Computed values

When Ti3Nb3Ga2B [P-62m] (spin-restricted) is calculated with DFT (r2SCAN), the density is 6.68 g/cm³, the cohesive energy is 5.45 eV/atom and the states at Fermi level is 0.364 per eV per atom.

We ran r2SCAN+U on KSrMo2O6 [F-43m] and found that its volume is 12.7 Å³ per atom.

When CoGeO3 [Fdd2] is calculated with r2SCAN+U (remark: the magnetic order is undecided), the largest atomic moment is 2.61 μB, the magnetisation is 0.66 T and the lead of parallel spins over the best other order is 0.0 meV per magnetic atom. As measured, CoGeO3 (C2/c) has an ordered moment of 2.86 μB (single crystal, for Co, 3 K, single-crystal neutron diffraction).

When rock-salt NaF is calculated with hybrid DFT (HSE06), the theoretical band gap is 8.47 eV. Measurements on it find a band gap of 11.5 eV (approximate value).

We ran DFT (r2SCAN) on GdLuAl2 [P4/mmm] and found that its volume is 22.6 Å³ per atom.

We ran DFT (r2SCAN) on CaHgF4 [P4/mmm] and found that its volume is 13.9 Å³ per atom.

When Cs2PtI2Cl4 [I4/mmm] is calculated with r2SCAN+rVV10, the energy of formation is -1.35 eV per atom.

When ZrMoNi2Ga2 [P-62m] is calculated with DFT (PBE), the net moment is 0.00 μB per atom.

When Be2(BH4)F3 [P21/c] is calculated with r2SCAN+rVV10, the exfoliation energy is 9.2 meV/Å², the depth of a free layer's highest filled level below the vacuum's is 8.67 eV, the net moment of a free layer is 0 μB per nm², the theoretical excess of a free layer's least direct gap over its band gap is 0.02 eV and the theoretical excess of a free layer's band gap over the crystal's is 0.09 eV.

When CsNaTe [P4/nmm] is calculated with DFT (r2SCAN), the density is 3.86 g/cm³, the energy above competing phases is -56 meV/atom and the cohesive energy is 2.58 eV/atom.

When Na2CdSiS4 [Pmn21] is calculated with DFT (r2SCAN), the density is 2.68 g/cm³, the energy above competing phases is 35 meV/atom and the cohesive energy is 3.53 eV/atom.

We ran r2SCAN+D4 on Zr4OCl4 [R-3m] and found that its density is 4.53 g/cm³, its energy above competing phases is 1 meV/atom and its states at Fermi level is 0.25 per eV per atom.

When HfBCl [P-3m1] is calculated with r2SCAN+rVV10, the density is 8.24 g/cm³, the cohesive energy is 6.26 eV/atom and the states at Fermi level is 0.20 per eV per atom.

We ran PET-MAD, by classical dynamics at 300 K on Hf4Ni3Au [Amm2] (temperature: 1600) and found that its linear thermal expansion at 300 K in dynamics under a universal potential is 9.2 10⁻⁶/K.

When Mg3ZnSe4 [P-43m] is calculated with r2SCAN+rVV10, the net moment is 0.00 μB per atom.

When K2AgCuF6 [P4/mbm] is calculated with DFT (r2SCAN), the density is 4.05 g/cm³, the energy above competing phases is 26 meV/atom, the cohesive energy is 3.59 eV/atom and the states at Fermi level is 0.23 per eV per atom.

We ran r2SCAN+rVV10 on FrCaI3 [P63/mmc] and found that its volume is 45.8 Å³ per atom.

We ran spin-polarised G0W0@HSE06 on alpha-PbCl2-type MnF2 and found that its margin from the conduction edge up to the lowest empty d level by G0W0 from HSE06 is 2.26 eV.

When LiGe [I41/a] is calculated with DFT (r2SCAN), the bulk modulus is 45 GPa.

When FePt2Ag [P4/mmm] is calculated with DFT (r2SCAN), the density is 15.27 g/cm³, the energy above competing phases is 120 meV/atom, the cohesive energy is 4.84 eV/atom and the states at Fermi level is 0.44 per eV per atom.

We ran DFT (r2SCAN) on ScGa [P4/mmm] and found that its density is 5.12 g/cm³, its energy above competing phases is 48 meV/atom, its cohesive energy is 4.07 eV/atom and its states at Fermi level is 0.53 per eV per atom.

We ran DFT (PBE) on Ti2NiAs2 [P63/mmc] and found that its net moment is 0.00 μB per atom.

When CdSbO2Cl [Cmcm] is calculated with DFT (r2SCAN), the volume is 16.6 Å³ per atom.

When NaSc(CO3)2 [R-3] is calculated with hybrid DFT (HSE06), the theoretical least direct gap is 6.27 eV, the density is 2.77 g/cm³ and the energy above competing phases is -115 meV/atom.

We ran HSE06+D3 on Cu2BeI4 [I-4] and found that its net moment is 0.00 μB per atom.

When LiH2PO4·H2O [P1] is calculated with r2SCAN+D4, the volume is 9.8 Å³ per atom.

When SrWO4 [I41/amd] is calculated with DFT (PBE), the density is 5.33 g/cm³, the energy above competing phases is 17 meV/atom and the cohesive energy is 6.42 eV/atom. In experiments on SrWO4 (scheelite, I41/a), the density is 6.354 g/cm³.

When Y4MnFe3O12 [P21/c] is calculated with DFT (r2SCAN), the net moment is 0.00 μB per atom.

We ran r2SCAN+D4 on (H3O)Cl3·H2O [Pc] and found that its density is 1.67 g/cm³ and its energy above competing phases is 54 meV/atom.

We ran r2SCAN+U on Mn3F8 [C2/m] and found that its volume is 13.4 Å³ per atom.

We ran r2SCAN+U on BaCr2O4 [P21/m] and found that its energy of formation is -2.61 eV per atom.

When Ba3Cu2Ge7S18 [P1] is calculated with DD-r2SCANH with spin-orbit coupling, the theoretical band gap is 2.54 eV.